Computed values

Compound; Symmetry; System; measured; Functional; Maximum local spin moment [Bohr magnetons]
O3-type NaCrS2; R-3m; -1% biaxial strain in the (0001) plane; unstrained NaCrS2 (O3-type layered, rhombohedral, R-3m): ordered moment 3 μB (for Cr, quoted experimental value); B3LYP; 3.022
RbFeO2; Pna21; -; RbFeO2 (Pbca): ordered moment 3.925 μB (for Fe, neutron powder diffraction); PBE+U; 4.110
monoclinic MnCl2 (manganese chloride); C2/m, #12; shear strain of +2.25% between the [100] and [010] directions; -; HSE06; 4.551
monoclinic V2PO5; C2/c, #15; -; ordered moment 1.4 μB (single crystal, for V, 4 K, single-crystal neutron diffraction); PBE+U; 2.450